formula & symmetry & case & functional & result & observed \\
\hline
silicon(IV) fluoride (SiF₄) & #15 & +2% biaxial strain in the (001) plane, other dimensions held & rVV10 & calculated lowest direct bandgap 7.485 eV & - \\
Ag₆SbPTe₆ & #160 & - & PBE0@PBE & calculated lowest direct bandgap 1.986 eV & - \\
ZnCdSSe & #160 & +2.25% shear strain between [1-100] and [0001] & SOGGA & calculated lowest direct bandgap 0.667 eV & Cd0.5Zn0.5S0.5Se0.5 (wurtzite, P63mc): band gap 2.45 eV (film, 300 K, optical transmission) \\
Bi₂MgTe₄ & #166 & - & DD-r2SCANH & calculated lowest direct bandgap 1.206 eV & - \\
ordered AlP₀.₅As₀.₅ & #166 & on the lattice of Ga2PAs & r2SCAN meta-GGA & calculated lowest direct bandgap 0.852 eV & - \\
SrAuTeF & P4/nmm & - & r2SCAN meta-GGA & calculated lowest direct bandgap 1.040 eV & - \\
Ga5ScN6 & Pmm2 & on the lattice of Ga5AlN6 & DFT (PBEsol) & calculated lowest direct bandgap 2.294 eV & - \\
B2Al3AsSb4 & Cm & - & TPSSh & calculated lowest direct bandgap 0.401 eV & - \\
2H-copper aluminum dioxide & - & +1.5% biaxial strain in the (10-10) plane, other dimensions held & DFT (PBEsol) & calculated lowest direct bandgap 2.396 eV & - \\
SnTiO₄ & #19 & on the lattice of TiVO4 & HSE06 hybrid DFT & calculated lowest direct bandgap 4.668 eV & - \\
ordered InP₀.₂Sb₀.₈ & #82 & at 3 GPa & CAM-B3LYP & calculated lowest direct bandgap 2.801 eV & - \\
C₄H₂₁NO₆ & #11 & at 1 GPa & HSE06+D3(BJ) & calculated lowest direct bandgap 6.431 eV & - \\
palmierite-type strontium orthovanadate & - & - & N12 & calculated lowest direct bandgap 3.732 eV & band gap 3.75 eV (powder, UV-vis diffuse reflectance) \\
MgRb₂IBr₃ & #71 & at 4.5 GPa & GW (G0W0 from HSE06) & calculated lowest direct bandgap 6.822 eV & - \\
Cu₆SrF₈ & #148 & - & GW (G0W0 from PBEsol) & calculated lowest direct bandgap 1.427 eV & - \\
Mg2C & Fm-3m & - & M05-2X & calculated lowest direct bandgap 4.668 eV & - \\
CH₃N₃O₂Se & #2 & on the lattice of CH3N3O2S & HSE06+D3(BJ) & calculated lowest direct bandgap 5.034 eV & - \\
Hg₄Zn₂SSe₅ & #156 & - & HSE06 hybrid DFT & calculated lowest direct bandgap 0.282 eV & - \\
SrBaGeS₄ & #11 & - & HLE16 & calculated lowest direct bandgap 3.159 eV & - \\
Ti3PtS8 & R-3m & +3% biaxial strain in the (0001) plane & HSE06+D3 & calculated lowest direct bandgap 1.099 eV; strain energy 14.99 meV/atom; mean biaxial stress (tension positive) 4.128 GPa & - \\
TaMg₂N₃ & #15 & -1.5% uniaxial strain along [010] & MS2 & calculated lowest direct bandgap 2.599 eV & - \\
xenon (Xe) & #194 & at 4 GPa & DD-RSH-CAM & calculated lowest direct bandgap 9.458 eV & Xe (Fm-3m) at ambient pressure: band gap 9.3 eV (6 K, Wannier fit to the exciton series in reflectivity) \\
Zn5Se4Te & R3m & - & GW (G0W0 from r2SCAN) & calculated lowest direct bandgap 1.742 eV & - \\
C2N4O4Te3 & C2/c & - & BEEF-vdW & calculated lowest direct bandgap 0.778 eV & - \\